MS0 predicts that NbPt2 (space group #191) (at 12 GPa) has an average volume per atom of 15 Å^3/atom. In the lab, NbPt2 (Immm) at ambient pressure shows a volume of 15.60 Å³/atom (diffraction).
mBEEF gives YTlGeCl6 (space group #149) an average volume per atom of 33 Å^3/atom.
LDA gives FeB-type titanium monosilicide an average volume per atom of 14 Å^3/atom.
HSE06 predicts that BeCu2GeSe2S2 (space group #5) has an average volume per atom of 19 Å^3/atom.
BLYP gives ZrRu2Zn (space group #123) an average volume per atom of 16 Å^3/atom.
r2SCAN predicts that Rb3As (space group Fm-3m) has an average volume per atom of 38 Å^3/atom.
PBEsol predicts that BaSrPdGa (space group #160) (at 6 GPa) has an average volume per atom of 24 Å^3/atom.
HSE06 gives TlAlF4 (thallium tetrafluoroaluminate) (space group #123) an average volume per atom of 14 Å^3/atom. Experimentally, TlAlF4 (P4/mmm) has a volume of 14.23 Å³/atom (diffraction).
PBEsol predicts that C15 TaV2 (space group Fd-3m) (-1.6% biaxial strain in the (111) plane) has an average volume per atom of 14 Å^3/atom. When unstrained TaV2 (Fd-3m) is measured, the volume is 15.29 Å³/atom (diffraction).
LDA gives Ba3Sr (space group #187) an average volume per atom of 52 Å^3/atom.
PET-OMat-S (machine-learned potential) gives Hf2WN3 (space group #71) an average volume per atom of 11 Å^3/atom.
MACE-MPA-0 (machine-learned potential) predicts that FePt4 (space group #87) has an average volume per atom of 15 Å^3/atom.
PBEsol predicts that KAuC2 (space group P4/mmm) has an average volume per atom of 23 Å^3/atom.
PET-OMat-S (machine-learned potential) predicts that CdZn2S2Se (space group #44) has an average volume per atom of 23 Å^3/atom.
PET-OMat-S (machine-learned potential) gives Cd3HgTe4 (space group #160) an average volume per atom of 37 Å^3/atom.
PBEsol gives NiCuAl2 (space group #187) an average volume per atom of 13 Å^3/atom.
PBEsol predicts that La2Rh3Ge (space group #166) has an average volume per atom of 18 Å^3/atom.
r2SCAN+SOC gives LuPd2Ag (space group #12) an average volume per atom of 17 Å^3/atom.
r2SCAN gives NbAl (space group #198) an average volume per atom of 17 Å^3/atom.
PBEsol gives LiRuF6 (space group #149) (+1% biaxial strain parallel to (11-20)) an average volume per atom of 12 Å^3/atom.
SCAN gives BaHfIrAl (space group #216) an average volume per atom of 20 Å^3/atom.
r2SCAN gives Hf3TiRu2Pt2Sb4 (space group C2) an average volume per atom of 21 Å^3/atom.
SCAN predicts that rutile-type zirconium dioxide (at 8 GPa) has an average volume per atom of 12 Å^3/atom. Experimentally, ZrO2 (P21/c) at ambient pressure has a volume of 11.74 Å³/atom (diffraction).
r2SCAN+D3(BJ) predicts that Ba4Se3Te (space group #139) (+1% uniaxial strain parallel to [110]) has an average volume per atom of 38 Å^3/atom.
PBEsol gives ZrNb2CN2 (space group I4/mmm) an average volume per atom of 11 Å^3/atom.
optPBE-vdW gives InGa3P3Sb (space group P3m1) (+0.8% biaxial strain in the (11-20) plane) an average volume per atom of 25 Å^3/atom.
LAK predicts that Zr2S (space group #194) has an average volume per atom of 21 Å^3/atom.
PET-OMat-S (machine-learned potential) predicts that MoHf2C3 (space group #156) has an average volume per atom of 15 Å^3/atom.
MACE-MPA-0 (machine-learned potential) predicts that RuPtGaGe (space group #216) has an average volume per atom of 15 Å^3/atom.
PBEsol gives A15 Mo3Ge an average volume per atom of 15 Å^3/atom.
HSE06+D3(BJ) predicts that HfSeTe (space group #156) has an average volume per atom of 26 Å^3/atom.
HSE12 predicts that TiIrRhIn (space group I-4m2) has an average volume per atom of 15 Å^3/atom.